Calculated properties

Formula & Space group & System & lab value & Method & Remark & Result \\
\hline
NiSi (nickel monosilicide) & No. 59 & - & NiSi (Pnma): highest zone-centre phonon = 398 cm⁻¹ (film, Raman scattering at room temperature) & DFT-PBEsol & without LO-TO splitting & ω$_{max}$(Γ) 416 1/cm \\
GaInN$_2$ & No. 160 & - & - & DFT-PBEsol & - & volume 13.4 Å³/atom \\
Sc3AgAl3Ge2 & P-62m & - & - & TASK & - & density of states within about 0.2 eV of the Fermi energy 0.492 states/eV per atom \\
famatinite As$_4$Ga$_3$In & - & at p = 1.5 GPa & - & CHGNet 0.3.0 (machine-learned potential) & - & volume 24.3 Å³/atom \\
IrPS & P213 & - & - & DFT-PBEsol & without LO-TO splitting & ω$_{max}$(Γ) 469 1/cm \\
MgRhPdGa & F-43m & - & - & DFT-r2SCAN & - & density of states within about 0.2 eV of the Fermi energy 0.419 states/eV per atom; mean Fermi velocity ⟨v$_F$⟩ 5.381 10⁵ m/s; ħω_p (directional average) 5.529 eV; orientation-averaged ρλ product 12.73 10⁻¹⁶ Ω m² \\
Cu$_2$GaTi & No. 194 & - & - & DFT-r2SCAN & - & heat of formation -0.25 eV/atom \\
CaLaPdCu & F-43m & - & - & DFT-r2SCAN & - & volume 23.2 Å³/atom \\
Pt$_2$SiSnTi$_2$ & No. 160 & - & - & DFT-PBEsol & doubtful & static ε$_r$ 24.6 \\
CdSe$_2$Sn & No. 123 & - & - & WC & - & volume 24.7 Å³/atom \\
C$_2$InSc$_4$Sn & No. 187 & - & - & DFT (LDA) & - & density of states within about 0.2 eV of the Fermi energy 0.500 states/eV per atom \\
ClCsK$_2$O & No. 127 & - & - & SevenNet-l3i5 (machine-learned potential) & - & heat of formation -1.38 eV/atom \\
AgGaTe2 & I-42d & - & - & DFT-r2SCAN & - & Γ-point frequency of the computational cell's topmost phonon branch 200.6 1/cm \\
MoV$_6$W$_3$ & No. 38 & same cell size and shape as Nb$_6$MoW$_3$ & - & DFT-r2SCAN & - & density of states within about 0.2 eV of the Fermi energy 1.324 states/eV per atom \\
GaTi$_3$Zn$_2$ & No. 123 & - & - & DFT-HSE06 & - & density of states within about 0.2 eV of the Fermi energy 0.685 states/eV per atom \\
Al$_3$RuSn$_2$Y$_3$ & No. 189 & same cell size and shape as Sc$_3$RuAl$_3$Sn$_2$ & - & r2SCAN+rVV10 & - & theoretical band gap 0.00 eV \\
Cd4STe3 & Cm & - & - & PET-OMat-S (machine-learned potential) & without LO-TO splitting & ω$_{max}$(Γ) 241 1/cm \\
GaAl4As5 & I-4m2 & - & - & optB86b-vdW & - & heat of formation -0.45 eV/atom \\
Cd$_4$S$_6$SeZn$_3$ & No. 160 & +0.5% (0001) biaxial strain & - & DFT-r2SCAN & - & lowest optical-branch frequency at the BZ center (negative for an imaginary mode) 24.37 1/cm \\
Al$_4$Ga$_3$InLa$_2$ & No. 38 & - & - & DFT-PBEsol & - & lowest optical-branch frequency at the BZ center (negative for an imaginary mode) 71.19 1/cm \\
In$_3$NiPd$_2$ & No. 164 & - & - & r2SCAN+rVV10 & - & theoretical band gap 0.00 eV \\
AuNb$_2$ & No. 129 & - & - & DFT-r2SCAN & - & room-temperature resistivity 28.8 μΩ·cm \\
CFKO$_3$Sr & No. 187 & - & optical gap = 6.36 eV (single crystal, UV transmission cut-off wavelength) & GLLB-SC & - & theoretical band gap 8.85 eV \\
Ge$_{12}$Si$_3$Sn & No. 156 & - & - & DFT (LDA) & - & theoretical band gap 0.00 eV \\
fluorite-type platinum dialuminide & - & sheared by +1.12% between the [001] and [110] axes & - & DFT-r2SCAN & - & density of states within about 0.2 eV of the Fermi energy 0.378 states/eV per atom; mean Fermi velocity ⟨v$_F$⟩ 10.36 10⁵ m/s; E$_{strained}$ − E$_{unstrained}$ 0.371 meV/atom; shear stress 0.593 GPa \\
Cs2SCl4IBr & I4mm & - & - & Hartree-Fock & - & theoretical E$_g$ (direct) 7.285 eV \\
AlInN$_4$Y$_2$ & No. 82 & - & - & vdW-DF3-opt2 & - & CBM effective mass 0.36 m_0 \\
TaAu5 & P2/m & - & - & r2SCAN+D3(BJ)-ATM & - & volume 17.4 Å³/atom \\
PbSc & No. 11 & - & - & BEEF-vdW & - & density of states within about 0.4 eV of the Fermi energy 0.707 states/eV per atom \\
KNa$_2$S$_3$SbSe & No. 8 & - & - & DFT-PBEsol & - & static ε$_r$ 10.4 \\
MoTaV$_6$ & No. 123 & - & - & optB88-vdW & - & density of states within about 0.2 eV of the Fermi energy 1.642 states/eV per atom \\
Rb2Na2ThO4 & C2/m & - & - & r2SCAN+D4 & - & lowest optical-branch frequency at the BZ center (negative for an imaginary mode) 66.29 1/cm; orientationally averaged electronic relative permittivity ε$_r$,∞ 3.017; n$_∞$ (orientational average) 1.737 \\